{"formula": "In5PAs4(100)", "sg": "#44", "case": "8.6 Å film", "xc": "WC", "ionization energy [eV]": 4.94}
{"formula": "VSe2", "case": "2D form", "xc": "hybrid DFT (HSE06)", "ionization energy [eV]": 6.23}
{"formula": "Sn5S6(110)", "sg": "#12", "case": "11.8 Å film", "xc": "SOGGA", "remark": "doubtful: the cells may differ in a second way, such as a distortion that only some of them made, so their differences needn't come from the stated change", "ionization energy [eV]": 5.02}
{"formula": "Zn3Hg2S2Te3(100)", "sg": "#44", "case": "8.4 Å film", "xc": "DFT (PBEsol)", "ionization energy [eV]": 5.01}
{"formula": "Sc2S2Te", "sg": "Immm", "case": "(010) surface, 7.6 Å film", "xc": "hybrid DFT (HSE06)", "ionization energy [eV]": 5.83}
{"formula": "Pb3Zn2S5", "sg": "C2/m", "case": "(010) surface, 4.1 Å film", "xc": "rev-vdW-DF2", "ionization energy [eV]": 5.52}
{"formula": "Rb2N3I", "sg": "P4/mbm", "case": "(100) surface, 15.5 Å film", "xc": "r2SCAN+D3(BJ)", "ionization energy [eV]": 5.51}
{"formula": "Mg2CdHgTe4", "sg": "P3m1", "case": "(11-20) surface, 11.4 Å film", "xc": "DFT (r2SCAN)", "ionization energy [eV]": 5.57}
{"formula": "RhAsTe(001)", "sg": "#198", "case": "15.4 Å film", "xc": "HSEsol", "ionization energy [eV]": 5.26}
{"formula": "MgCaSrAsSb(100)", "sg": "#36", "case": "9.0 Å film", "xc": "DFT (PBEsol)", "ionization energy [eV]": 3.72}
{"formula": "Al2In3N2P3(11-20)", "sg": "#160", "case": "5.7 Å film", "xc": "DFT (PBEsol)", "ionization energy [eV]": 5.31}
{"formula": "As4S3Te3", "sg": "#8", "case": "2D form, 1 layer", "xc": "r2SCAN+D3(BJ)", "remark": "doubtful", "ionization energy [eV]": 6.16}
{"formula": "PoGa2Se4(100)", "sg": "#87", "case": "11.3 Å film", "xc": "hybrid DFT (HSE06)", "ionization energy [eV]": 6.24}
{"formula": "In4P3As(11-20)", "sg": "#160", "case": "10.5 Å film", "xc": "BEEF-vdW", "ionization energy [eV]": 5.36}
{"formula": "Te2As2Se", "sg": "#166", "case": "2D form, 2 layers", "xc": "PBEsol+D3(BJ)", "ionization energy [eV]": 4.81}
{"formula": "Cs3BAs2(110)", "sg": "#15", "case": "20.2 Å film", "xc": "DFT (r2SCAN)", "ionization energy [eV]": 2.57}
{"formula": "Na2CsH3(100)", "sg": "#71", "case": "8.2 Å film", "xc": "BLYP+SOC", "ionization energy [eV]": 3.82}
{"formula": "TlAgO2(11-20)", "sg": "#166", "case": "5.1 Å film", "xc": "MGGAC", "ionization energy [eV]": 5.36}
{"formula": "CrTe2I", "sg": "C2/m", "case": "sheet, 1 layer", "xc": "r2SCAN+D3(BJ)", "ionization energy [eV]": 5.46}
{"formula": "ZrI2", "case": "chlorine replacing iodine (ClI) (site 1 of 2) in a sheet, 1 in 24", "xc": "r2SCAN+D3(BJ)-ATM", "ionization energy [eV]": 4.29}
{"formula": "RhGaSe3", "case": "sheet", "xc": "DFT (r2SCAN)", "ionization energy [eV]": 5.81}
{"formula": "CdAt2", "sg": "#164", "case": "2D form, 2 layers", "xc": "r2SCAN+D3(BJ)", "ionization energy [eV]": 6.00}
{"formula": "InTlF3(100)", "sg": "#139", "case": "8.6 Å film", "xc": "hybrid DFT (HSE06)", "ionization energy [eV]": 6.09}
{"formula": "Sr2Ba2P2O(100)", "sg": "#139", "case": "4.8 Å film", "xc": "DFT (PBEsol)", "ionization energy [eV]": 2.33}
{"formula": "2H-WS2", "sg": "#194", "case": "2D form, 3 layers", "xc": "r2SCAN+D3(BJ)", "ionization energy [eV]": 5.34, "measured": "WS2 (R3m): ionisation energy 5.74 eV (film, 1 layer)"}
{"formula": "ScSbSe2Te", "case": "2D form", "xc": "DFT (PBEsol)", "remark": "doubtful", "ionization energy [eV]": 4.79}
{"formula": "CdPb3S2Se2(11-20)", "sg": "#166", "case": "8.3 Å film", "xc": "HISS+SOC", "ionization energy [eV]": 5.49}
{"formula": "CdPbAsP", "sg": "Cc", "case": "(010) surface, 4.3 Å film", "xc": "r2SCANh", "ionization energy [eV]": 5.61}
{"formula": "AcCsS2(11-20)", "sg": "#166", "case": "11.1 Å film", "xc": "DFT (r2SCAN)", "ionization energy [eV]": 4.08}
{"formula": "SnCdK2S4(001)", "sg": "#121", "case": "10.1 Å film", "xc": "hybrid DFT (HSE06)", "ionization energy [eV]": 6.25}
{"formula": "CuMgNaF6(11-20)", "sg": "#149", "case": "7.7 Å film", "xc": "DFT (PBEsol)", "ionization energy [eV]": 8.07}
{"formula": "TiVO4", "sg": "Imm2", "case": "(010) surface, 5.6 Å film", "xc": "DFT (r2SCAN)", "ionization energy [eV]": 4.83}